| compound | symmetry | system | theory | remark | result | expt. |
|---|---|---|---|---|---|---|
| MoW5Fe2S8 | P1 | - | MACE-MPA-0 (machine-learned potential) | - | shear modulus (Hill average) 43.39 GPa; Young's modulus (Hill average) 113.0 GPa; highest zone-centre vibration of the computed cell 373.4 cm⁻¹; energy of mixing from Mo3FeS4 and W3FeS4 in the P-1 structure -0.827 meV/atom; Poisson's ratio (Hill average) 0.301; longitudinal speed of sound in a polycrystal 4.220 km/s | - |
| Co5Ge3 | P63/mcm, No. 193 | (10-11) slab, 7.4 Å film | PBEsol | - | density of states within about 0.2 eV of the Fermi level 1.112 states/eV per atom; spin polarisation near the Fermi level -45.32 %; largest spin moment on one atom 1.396 μB | - |
| ZrFe4Si2 | P42/mnm | - | r²SCAN | - | lattice constant a 7.014 Å; lattice constant c 3.793 Å; density 6.601 g/cm³; mean distance to the nearest neighbour 2.432 Å; shortest distance between two atoms 2.364 Å | a = 7.004, c = 3.755 Å (X-ray diffraction), density 6.63 g/cm³ |
| S8V5 | C2/m, No. 12 | - | HSE06 | doubtful: the run may have ended in a false, metastable or unconverged electronic or spin state | largest spin moment on one atom 2.029 μB | ordered moment 1.5 μB (for V, neutron diffraction) |
| InIrO8Sc2 | Cmmm, No. 65 | neutral indium-on-scandium antisite defect (In_{Sc}), 24-atom cell | r²SCAN | - | density of states within about 0.4 eV of the Fermi level 0.419 states/eV per atom | - |
| B2BaGeO6 | R-3, No. 148 | gallium substituting for germanium (Ga_{Ge}), 1 in 7 | r2SCAN+rVV10 | doubtful: it includes the strain energy of another functional's geometry | substitution energy 1.63 eV | - |
| Y5Sc3As8 | R-3m | neutral Y vacancy (site 2 of 3), 32-atom cell | r²SCAN | - | calculated gap between filled and empty levels 0.000 eV | - |
| Ir2NpSi2 | P4/nmm, No. 129 | neutral iridium-site vacancy (V_{Ir}) (4-fold site), 40-atom cell | PBEsol | not the ground state | density of states within about 0.4 eV of the Fermi level 1.647 states/eV per atom; spin polarisation near the Fermi level 67.53 %; net spin moment of the cell 27.98 μB; largest spin moment on one atom 3.343 μB | - |
| AlO4W | Cmmm, No. 65 | tin substituting for tungsten (Sn_{W}), 1 in 4 | PBEsol | - | density of states within about 0.4 eV of the Fermi level 0.016 states/eV per atom | - |
| Hf2S3Se3Ta | R3, No. 146 | - | rVV10 | - | volume 23.1 Å³/atom | - |
| AlNiRhY2 | Imm2, No. 44 | (100) slab, 6.2 Å film | r²SCAN | - | work function 3.35 eV | - |
| I4K2NaTl | P2/m, No. 10 | neutral iodine-site vacancy (V_{I}) (next to 3 K, 2 Na and 1 Tl), 32-atom cell | PBEsol | - | net spin moment of the cell 1 μB; largest spin moment on one atom 0.188 μB | - |
| BiSc4Te3 | I4/mmm, No. 139 | manganese substituting for bismuth (Mn_{Bi}), 1 in 4 | HSE06 | - | substitution energy 2.91 eV | - |
| AgAuPd2Sn4 | P2/m, No. 10 | neutral gold-on-tin antisite defect (Au_{Sn}) (next to 1 Ag, 2 Au and 3 Pd), 32-atom cell, from the pure elements | GAM | doubtful: it includes the strain energy of another functional's geometry | formation energy 0.55 eV | - |
| Rb2VCl3F | Immm | (100) surface, 10.5 Å film | BEEF-vdW | not the ground state | magnetic moment 0.43 μB/atom | - |
| BaBiIn3 | - | (100)-cut slab, about 7 Å thick, with Ga for the outermost In | PBEsol+D3(BJ) | - | density of states within about 0.2 eV of the Fermi level 0.494 states/eV per atom | - |